Simulation summary

1. IrCsTe2 (R-3m, #166), uniaxial strain ∥ [0001]: +0.75%: PET-OMat-S+D3(BJ) (machine-learned potential) volume 30.4 Å³/atom
2. Li2HfO3 (Cmmm): SCAN+rVV10 volume 10.3 Å³/atom
3. NiIrMnV (Pmmm, #47), uniaxial strain ∥ [100]: -1%: MACE-MPA-0 (machine-learned potential) volume 12.7 Å³/atom
4. In2AuPd (P4/mmm, #123), P = 5 GPa: SevenNet-l3i5 (machine-learned potential) (remark: doubtful: it relaxed to a cell whose proportions differ from the given one's by over 8%) volume 18.6 Å³/atom
5. Ga2In5Sb7 (R3m, #160): DFT (r2SCAN) volume 33.4 Å³/atom
6. Ga2ZrGe (I4/mmm, #139): MS-PBEl volume 17.2 Å³/atom
7. Ru3CuNi2Pt2 (Fmmm, #69), (001) plane strained biaxially by +1%: DFT-PBEsol volume 13.0 Å³/atom
8. BeO (F-43m, #216), P = 4 GPa: PET-OMat-S+D3(BJ) (machine-learned potential) volume 6.8 Å³/atom [measured: BeO (P63mc) at ambient pressure: volume = 6.90 Å³/atom (diffraction)]
9. In2CuLiTe4 (I-42m, #121): DFT-PBEsol volume 30.8 Å³/atom
10. In2Co2Ge (P-3m1, #164): DFT-PBEsol volume 15.7 Å³/atom
11. wurtzite BeTe, (11-20) plane strained biaxially by -0.75%: WC volume 21.9 Å³/atom
12. Au2AgTeSe3Br (Cm, #8): DFT (LDA) volume 24.7 Å³/atom
13. TaF4 (I4/mmm, #139), (001) plane strained biaxially by -1%: vdW-DF3-opt1 volume 12.5 Å³/atom
14. ZnMg3O4 (C2/m, #12), (100) plane strained biaxially by +1.5%: DFT-PBEsol volume 9.6 Å³/atom
15. V2TaSiC4 (P3m1, #156): DFT (r2SCAN) volume 11.8 Å³/atom
16. Ag2GeS2Se (Cmc2_1, #36): r²SCAN+D3(BJ)-ATM volume 23.2 Å³/atom